Measurements on TiO2 (P42/mnm) find a band gap of 3.0 eV (rutile). We ran PBE0 on rutile TiO2 [P42/mnm] and found that its calculated band gap is 4.01 eV. When orthorhombic lanthanum yttrium telluride LaYTe6 [No. 38] is calculated with PBE+D3(BJ), the calculated band gap is 0.00 eV. We ran rSCAN on NaLiTaNbO6 [R3] and found that its calculated band gap is 3.63 eV. When In0.5Ga0.5P (alloy, F-43m) is measured, the band gap is 1.9 eV (298 K, direct, random alloy (disordered Ga/In)). We ran HSE06@PBE on trigonal ordered In0.5Ga0.5P [No. 156] and found that its calculated band gap is 1.40 eV. We ran HSE06@PBE on monoclinic Li4H8O4I3Cl [No. 6] and found that its calculated band gap is 4.63 eV. Experiment gives bulk CdO (Fm-3m) an optical gap of 2.3 eV (direct). When the (110) surface of CdO [Fm-3m] (6.7 Å film) is calculated with PBEsol, the calculated band gap is 0.00 eV. When a (110) film of GaBi (about 13 Å thick) is calculated with rVV10, the calculated band gap is 0.00 eV. We ran PBEsol on monoclinic ordered AlP0.5Sb0.5 [No. 8] and found that its calculated band gap is 0.36 eV. Experimentally, bulk YP (Fm-3m) has a band gap of 1.0 eV. We ran PBE on the (0 0 1) face of cubic yttrium phosphide (YP) [No. 225] (thickness t = 16.8 Å) and found that its calculated band gap is 0.00 eV. We ran PBE0@PBE on a (110) thin film of gallium nitride (GaN) (~11 Å thick, outermost Ga replaced by In) and found that its calculated band gap is 1.92 eV. We ran HSE06 on monoclinic ordered Cd0.75Hg0.25S [No. 6] and found that its calculated band gap is 1.35 eV. We ran r2SCAN on a (110) film of Au5Ag (about 8 Å thick ({210} on the underlying cubic axes), with Ni for the outermost Au) and found that its calculated band gap is 0.00 eV. As measured, HfO2 (phase not stated) has a band gap of 6.0 eV (gate oxide). When rutile hafnium oxide [No. 136] is calculated with HSE06@PBE, the calculated band gap is 5.70 eV. We ran LDA on hexagonal LiPt intermetallic [No. 187] and found that its calculated band gap is 0.00 eV. When cubic ordered AlAs0.25P0.75 [No. 215] is calculated with HSE06, the calculated band gap is 2.09 eV. When a 2D slab of monoclinic Mo3SeS5 [No. 8] (number of layers: 1) is calculated with HSE06@PBE, the calculated band gap is 2.27 eV. When the (110) surface of LiBeIrCu [F-43m] (3.9 Å film) is calculated with PBE, the calculated band gap is 0.00 eV. When orthorhombic ordered Sn0.125Si0.875 [No. 25] is calculated with HSE06, the calculated band gap is 0.84 eV. We ran PBE0@PBE on orthorhombic strontium phosphide Sr3P4(0 1 0) [No. 43] (thickness t = 12.9 Å) and found that its calculated band gap is 2.23 eV. When the (11-20) surface of GaAlAsSb [P3m1] (4.2 Å film) is calculated with HSE06, the calculated band gap is 2.28 eV. When the (11-20) surface of CaGaGeH [P3m1] (10.4 Å film) is calculated with revPBE, the calculated band gap is 0.55 eV. We ran HSE06@PBE on trigonal MoSeTe [No. 164] and found that its calculated band gap is 0.77 eV. When orthorhombic NaSi2N3 [No. 36] is calculated with HSE06, the calculated band gap is 5.76 eV. We ran PBE on the (11-20) face of hexagonal iron monoantimonide (FeSb) [No. 194] (thickness t = 8.0 Å) and found that its calculated band gap is 0.00 eV. When In2Al5AsSb4P2 [Cm] is calculated with LDA, the calculated band gap is 0.45 eV. We ran HSE06@PBE on a sheet of BiSbS3 [Cm] (2 layers) and found that its calculated band gap is 1.45 eV. When trigonal ordered Mg1.5Zn0.5Si0.5Ge0.5O4 [No. 156] is calculated with HSE06@PBE, the calculated band gap is 5.29 eV. We ran HSE06@PBE on a 2D slab of monoclinic ordered W0.5Mo0.5STe [No. 8] (number of layers: 1) and found that its calculated band gap is 1.70 eV. Measurements on WSSe (P3m1) find an optical gap of 1.89 eV (film, 1 layer, 4 K, reflectance contrast and photoluminescence). We ran rev-vdW-DF2 on a sheet of 2H-WSSe [P63mc] (2 layers) and found that its calculated band gap is 1.05 eV. When MgSiN2 (Pna21) is measured, the band gap is 5.6 eV (X-ray emission and absorption). When β-NaFeO2-type magnesium silicon nitride is calculated with PBE0@PBE, the calculated band gap is 6.39 eV. When AlGaV2Se8 [C2] is calculated with PBEsol (remark: doubtful: the gap is so narrow that the bands may be crossed or inverted), the calculated band gap is 0.11 eV. When tetragonal ordered Cs0.5Rb0.5(1 0 0) [No. 123] (thickness t = 10.4 Å) is calculated with PBE, the calculated band gap is 0.00 eV.